DFT results

With GGA-PBE, we obtain for NiCoMo2P2 in P-62m (-0.5% (0001) biaxial strain) a density of states within about 0.4 eV of the Fermi energy of 0.613 states/eV per atom, an E_strained − E_unstrained of 0.905 meV/atom and a half-trace of the in-plane stress tensor (compression negative) of -2.250 GPa.
With GGA-PBE, we obtain for Ti3SiO8 in C2/m (biaxially strained by +1.6% in the (001) plane, cell otherwise fixed) a reciprocal of the direction-averaged inverse hole effective mass of 2.315 m₀ and a half-trace of the in-plane stress tensor (compression negative) of 8.113 GPa.
Calculations on delta-WN in P-6m2 (+1.6% uniaxial strain along [1-100], other dimensions held) with SevenNet-0 (machine-learned potential) yield a lowest zone-center optical phonon frequency (negative if imaginary) of 294.0 cm⁻¹.
Calculations on MnSrSbF in P4/nmm (-3% [001] uniaxial strain) with GGA-PBEsol yield a net magnetization of 0.00 Bohr magnetons per atom.
With GFN1-xTB (tight binding), we obtain for Ga2InN3 in Cm (biaxially strained by -3% in the (001) plane, cell otherwise fixed) an E_strained − E_unstrained of 17.70 meV/atom and a half-trace of the in-plane stress tensor (compression negative) of -7.122 GPa.
Calculations on Ti2SiGeN4O2 in P1 (biaxially strained by +1% in the (001) plane, cell otherwise fixed) with GGA-PBEsol yield an average nearest-neighbor distance of 1.762 Å, a shortest Si–X distance (X in the first shell) of 1.655 Å and a d_max from Si to its first coordination shell of 1.758 Å.
With PW91, we obtain for PtCo2Si6 in Immm a volume per atom of 14.2 Å³ per atom.
Calculations on NiFeB in Fmmm with SCAN yield a density of states within about 0.2 eV of the Fermi energy of 0.549 states/eV per atom, a spin polarization around the Fermi energy of -46.41 % and a maximum spin magnetic moment on a single atom of 2.405 μB.
Calculations on a 2D sheet of GaBi3Te6 (lattice parameters set to Bi3SbTe6 values) with GGA-PBEsol yield an average nearest-neighbor distance of 2.948 Å, a thickness t measured between outermost atomic centres of 7.419 Å and a mean distance between the gallium site and the 6 closest atoms of 2.972 Å.
With PET-MAD-S 1.6+D3(BJ) (machine-learned potential), we obtain for Ga2AlInO6 in R3 (+3% strain along the [1-100] axis, no transverse cell relaxation) an E_strained − E_unstrained of 10.08 meV/atom and a uniaxial stress σ (positive in tension) of 10.49 GPa.
Calculations on Ga2S2Se in P-3m1 with PBE+D3(BJ) yield a volume per atom of 22.7 Å³ per atom.
Calculations on WZrSi2 in Pmmm (at 3 GPa) with r²SCAN yield a density of states within about 0.2 eV of the Fermi energy of 0.510 states/eV per atom and a ⟨vF⟩ of 5.856 10⁵ m/s.
With GGA-PBEsol, we obtain for Ni3Co3FeMn in P4mm (+1.5% [001] uniaxial strain) a density of states within about 0.2 eV of the Fermi energy of 1.239 states/eV per atom, a spin polarization around the Fermi energy of -2.27 %, a maximum spin magnetic moment on a single atom of 2.645 μB, an E_strained − E_unstrained of 1.295 meV/atom and a uniaxial stress σ (positive in tension) of 2.341 GPa.
With GGA-PBE, we obtain for Al6P3As2Sb in P3m1 an enthalpy of formation of -0.46 eV atom⁻¹.
With GGA-PBE, we obtain for WVSi4 in C2/m a density of states within about 0.2 eV of the Fermi energy of 0.333 states/eV per atom.
In experiments on SnCoMn2 (F-43m), the saturation moment per atom is 0.745 μB (polycrystal, 5 K, SQUID). With DFT-LDA, we obtain for SnCoMn2 in F-43m a net magnetization of 1.71 Bohr magnetons per atom.
Calculations on VNb5BaO16 in Amm2 with PBE+U yield an enthalpy of formation of -2.92 eV atom⁻¹.
With MACE-MPA-0 (machine-learned potential), we obtain for Hg8CdMgSe10 in P3m1 (remark: without LO-TO splitting) a highest optical phonon frequency at Γ of 257 cm⁻¹.
With PET-MAD-S 1.6 (machine-learned potential), we obtain for Cd2SSe in P3m1 a volume per atom of 27.0 Å³ per atom.
Calculations on Al4Bi3GaO12 in R3 with DFT-LDA (remark: doubtful: it includes the strain energy of another functional's geometry) yield an enthalpy of formation of -2.62 eV atom⁻¹.
With PET-OMat-S+D3(BJ) (machine-learned potential), we obtain for NbTa2PO10 in Pmm2 (remark: without LO-TO splitting) a highest optical phonon frequency at Γ of 970 cm⁻¹.
With GGA-PBE, we obtain for InAl2ScO6 in R3 a conduction-band effective mass of 0.42 m₀.
With r²SCAN, we obtain for Co8MoNb3 in P-4m2 a net magnetization of 1.18 Bohr magnetons per atom.
With PET-MAD-S 1.6 (machine-learned potential), we obtain for Nb3Ta2TiN6 in Cm (remark: without LO-TO splitting) a highest optical phonon frequency at Γ of 624 cm⁻¹.
With DFT-LDA, we obtain for cubic SnRb2Br6 (at 2 GPa) a computed minimum direct band gap of 0.495 eV.
With GGA-PBE, we obtain for chalcopyrite MgGeP2 (remark: doubtful) a conduction-band effective mass of 0.43 m₀.
Calculations on Cs6OCl4 in R-3c (+1.6% [11-20] uniaxial strain) with GGA-PBEsol yield an average transverse strain of -0.395 %.
In experiments on unstrained HfS2 (1T, P-3m1), the highest zone-centre phonon is 337.4 cm⁻¹ (single crystal, 300 K, Raman scattering). With PBE+D3(BJ), we obtain for 1T-HfS2 in P-3m1 (-3.6% biaxial strain in the (0001) plane, other dimensions held) (remark: without LO-TO splitting) a highest optical phonon frequency at Γ of 355 cm⁻¹.
Calculations on TaNbP2 in P-6m2 (at 8 GPa) with r²SCAN (remark: without LO-TO splitting) yield a highest optical phonon frequency at Γ of 421 cm⁻¹.
Calculations on SnAg2Au in P-6m2 with GGA-PBEsol yield an enthalpy of formation of 0.06 eV atom⁻¹.
In experiments on unstrained HgSe (F-43m), the band gap is 0.0 eV (zero-gap material). Calculations on zinc-blende HgSe in F-43m (+1.2% biaxial strain in the (111) plane) with DFT-LDA yield a computed band gap of 0.00 eV.
With GGA-PBE, we obtain for NbRuN2Br2 in P-6m2 (remark: doubtful: it includes the strain energy of another functional's geometry) an enthalpy of formation of 0.12 eV atom⁻¹.